{"formula": "AgB4C4Tl", "sg": "#10", "xc": "revTPSS", "DOS within ~0.2 eV of E_F [states/eV per atom]": 0.241}
{"formula": "Mn2NiSe4", "sg": "#227", "xc": "SevenNet-l3i5 (machine-learned potential)", "K_0 [GPa]": 18}
{"formula": "Ge2SSe", "sg": "Pmn21", "case": "+2.4% biaxial strain in the (010) plane, other dimensions held", "xc": "DFT-LDA", "remark": "doubtful", "harmonic mean of the directional hole effective masses [m₀]": 0.358}
{"formula": "NiPt7", "sg": "#10", "case": "+2% equibiaxial strain in (001), other strain components zero", "xc": "MACE-MPA-0 (machine-learned potential)", "energy relative to the unstrained structure [meV per atom]": 19.08, "direction-averaged in-plane stress σ_ip (positive for tension) [GPa]": 9.451}
{"formula": "Ge3N8Si2Zr", "sg": "#6", "xc": "DFT (PBE)", "remark": "doubtful", "harmonic mean of the directional hole effective masses [m₀]": 1.495}
{"formula": "O8S2TlV", "sg": "#2", "xc": "PBE+U", "net magnetization [Bohr magnetons per atom]": 0.17}
{"formula": "rhombohedral perovskite AlLaO3", "xc": "PET-OMat-S (machine-learned potential)", "average volume per atom [Å3/atom]": 11.1, "experiment": "volume 11.05 Å³/atom (diffraction)"}
{"formula": "Pb2ZrTiO6", "sg": "I4mm", "xc": "WC", "average volume per atom [Å3/atom]": 13.3}
{"formula": "Heusler Co2GaMn", "case": "under uniaxial strain of +0.75% in the [110] direction", "xc": "MACE-MPA-0 (machine-learned potential)", "energy relative to the unstrained structure [meV per atom]": 0.507, "tension-positive uniaxial stress [GPa]": 1.835}
{"formula": "InSe", "sg": "#160", "xc": "DFT-LDA", "formation energy from the elements [eV atom⁻¹]": -0.48, "experiment": "formation enthalpy -0.6115 eV/atom (rhombohedral, 298 K)"}
{"formula": "half-Heusler HfCoBi", "sg": "F-43m", "xc": "PET-OMat-S (machine-learned potential)", "K_0 [GPa]": 119}
{"formula": "AlAs3In2", "sg": "#6", "case": "under uniaxial strain of -2.4% in the [100] direction", "xc": "DFT (PBEsol)", "calculated minimum direct band gap [eV]": 0.250}
{"formula": "SnGeO4", "sg": "Cmmm", "xc": "MACE-MPA-0 (machine-learned potential)", "min. optical phonon freq. at Γ (imag. as negative) [cm-1]": 123.2}
{"formula": "Ni3Sb", "sg": "#194", "case": "(0001)-plane biaxial strain: +0.5%", "xc": "PET-OMAD-S (machine-learned potential)", "average volume per atom [Å3/atom]": 12.5, "experiment": "unstrained Ni3Sb (Pmmn): volume 13.02 Å³/atom (diffraction)"}
{"formula": "half-Heusler GePtTi", "xc": "PBE+SOC", "harmonic mean of the directional hole effective masses [m₀]": 0.652}
{"formula": "ordered GaP0.2As0.8", "sg": "#160", "case": "(0001)-plane biaxial strain: +0.5%", "xc": "PET-OMat-S (machine-learned potential)", "energy relative to the unstrained structure [meV per atom]": 0.566, "direction-averaged in-plane stress σ_ip (positive for tension) [GPa]": 0.747}
{"formula": "Cu2HgS4Si", "sg": "#82", "xc": "DFT (PBE)", "effective mass of electrons [m₀]": 0.14}
{"formula": "hcp Cd", "case": "under 2 GPa pressure", "xc": "SCAN", "average volume per atom [Å3/atom]": 20.6, "experiment": "Cd (P63/mmc) at ambient pressure: volume 21.59 Å³/atom (diffraction)"}
{"formula": "wurtzite CdSe", "case": "under uniaxial strain of +1% in the [0001] direction", "xc": "PET-OMAD-S+D3(BJ) (machine-learned potential)", "average volume per atom [Å3/atom]": 27.3, "experiment": "unstrained CdSe (P63mc): volume 28.05 Å³/atom (diffraction)"}
{"formula": "BaGe", "sg": "#63", "case": "under uniaxial strain of -2% in the [100] direction", "xc": "DFT (PBE)", "DOS within ~0.2 eV of E_F [states/eV per atom]": 0.355, "mean Fermi velocity ⟨v_F⟩ [10⁵ m/s]": 3.722, "energy relative to the unstrained structure [meV per atom]": 2.317, "tension-positive uniaxial stress [GPa]": -1.013}
{"formula": "ordered PbS0.5Se0.5", "sg": "#47", "xc": "DFT (PBE)", "calculated minimum direct band gap [eV]": 0.398, "experiment": "PbS0.5Se0.5 (alloy, Fm-3m): band gap 0.33 eV (300 K)"}
{"formula": "Hg3Cd", "sg": "P63/mmc", "case": "on the lattice of Ag3Cd", "xc": "PBE+SOC", "calculated E_gap [eV]": 0.00}
{"formula": "ordered Hf0.5Zr0.5S2", "sg": "#115", "xc": "DFT (PBE)", "remark": "doubtful: it includes the strain energy of another functional's geometry", "formation energy from the elements [eV atom⁻¹]": -1.33}
{"formula": "Al2Ta", "sg": "#225", "xc": "DFT (PBE)", "average volume per atom [Å3/atom]": 20.5}
{"formula": "GeMgMn", "sg": "#129", "case": "uniaxial strain ∥ [001]: -2.25%, transverse dimensions constant", "xc": "WC", "DOS within ~0.2 eV of E_F [states/eV per atom]": 0.572, "spin polarization ratio near the Fermi energy [%]": -21.73, "largest on-site spin moment [μ_B]": 2.042, "experiment": "unstrained GeMgMn (P4/nmm): ordered moment 3.3 μB (for Mn, give or take 0.1, if the moments lie in the basal plane, at 2 K, by neutron diffraction)"}
{"formula": "TiWCo6", "sg": "P4/mmm", "case": "+1.5% biaxial strain in the (001) plane", "xc": "DFT (PBE)", "calculated E_gap [eV]": 0.00}
{"formula": "Ag2BiSn", "sg": "#187", "xc": "DFT (PBE)", "mass density [g/cm³]": 9.312, "mean nearest-neighbour distance [Å]": 3.044, "cell parameter a [Å]": 3.445, "c-axis lattice parameter [Å]": 9.428, "mean Bi-site bond distance (CN = 12) [Å]": 3.305}
{"formula": "BiGe2KO6", "sg": "#121", "case": "constrained to the KBiHf2O6 lattice", "xc": "r2SCAN+rVV10", "effective mass of electrons [m₀]": 1.94}
{"formula": "ordered W0.75Mo0.25O3", "sg": "#107", "xc": "GLLB-SC", "calculated minimum direct band gap [eV]": 1.816}
{"formula": "TaSiC2", "sg": "P3m1", "xc": "DFT (PBEsol)", "cell parameter a [Å]": 3.197, "c-axis lattice parameter [Å]": 5.514, "mass density [g/cm³]": 7.929, "mean nearest-neighbour distance [Å]": 1.957}
{"formula": "InB5N6", "sg": "P3m1", "xc": "PBE+D3(BJ)", "mass density [g/cm³]": 3.285, "mean nearest-neighbour distance [Å]": 1.623, "cell parameter a [Å]": 2.550, "c-axis lattice parameter [Å]": 22.70, "mean In-site bond distance (CN = 3) [Å]": 2.374}
{"formula": "ordered InP0.5As0.5", "sg": "#156", "xc": "PET-OMAD-S (machine-learned potential)", "Hill-averaged shear modulus G_H [GPa]": 27.11, "VRH-averaged elastic modulus E [GPa]": 70.49, "elastic tensor component C11 [GPa]": 96.56, "elastic tensor component C12 [GPa]": 44.45, "elastic tensor component C13 [GPa]": 33.85, "elastic tensor component C33 [GPa]": 112.0}